formula  space group  case  observed  method  remark  result
Sn2Si4CGe5  P3m1  -  -  PET-OMat-S (machine-learned potential)  without LO-TO splitting  highest optical phonon frequency at Γ 526 1/cm
Fe2P-type barium iodide  -  -  -  HSE06@PBE  -  calculated smallest valence-to-conduction band gap at the same k-point 3.860 eV
Hf3TiSe8  Pmm2  -  -  HSE06+D3(BJ)  -  calculated smallest valence-to-conduction band gap at the same k-point 1.296 eV
TiVC2  R-3m  -3% biaxial strain in the (11-20) plane  -  GFN1-xTB (tight binding)  -  strain-induced change in total energy 22.56 meV/atom; avg. in-plane stress (+ = tension) -13.62 GPa
Sr2FeTaO6  P4/mmm  +1.6% uniaxial strain along [100]  Sr2FeTaO6 (alloy, Pnma): band gap = 2.08 eV (nanostructure, diffuse reflectance)  DFT (r2SCAN)  -  calculated E_g 0.00 eV
Ga4SeS3  P3m1  -  -  PBE0@PBE  -  calculated smallest valence-to-conduction band gap at the same k-point 2.944 eV
RuCuAl  F-43m  -  -  DFT (LDA)  -  volume per atom 14.3 Å³ per atom
Hf5ZrCN5  Cm  -  -  DFT-PBEsol  -  electronic density of states near the Fermi level (within about 0.4 eV) 0.279 states/eV per atom
Na2Zn2CTe  Pmm2  -  -  PET-OMat-S (machine-learned potential)  -  volume per atom 21.8 Å³ per atom
CrWCN  P3m1  -  -  DFT-PBE  -  electronic density of states near the Fermi level (within about 0.2 eV) 0.522 states/eV per atom; average v_F 3.493 10⁵ m/s
cubic AlLaO3  Pm-3m  +3% uniaxial strain along [110], other dimensions held  -  DFT (r2SCAN)  -  hole effective mass (harmonic mean over directions) 0.952 mₑ; strain-induced change in total energy 11.96 meV/atom; uniaxial stress (tension positive) 11.37 GPa
SnBi2S2Te2  I-4m2  -  -  PET-MAD-S 1.6 (machine-learned potential)  -  lowest zone-center optical phonon frequency (negative if imaginary) -175.3 1/cm
HfVSe4  -  ultrathin sheet  -  HSEsol  -  net spin moment 0.20 μB per atom
MgZnBr4  Cmmm  -  -  HSE06@PBE  -  calculated smallest valence-to-conduction band gap at the same k-point 3.329 eV
InB2N2P  P3m1  -  -  DFT (r2SCAN)  -  density ρ 4.864 g/cm3; mean nearest-neighbour distance 1.669 Å; length of lattice vector a 3.143 Å; c 7.801 Å; average In-site bond length (3 nearest neighbors) 2.082 Å
Co2PF  R3m  -  -  DFT (LDA)  doubtful  volume per atom 10.9 Å³ per atom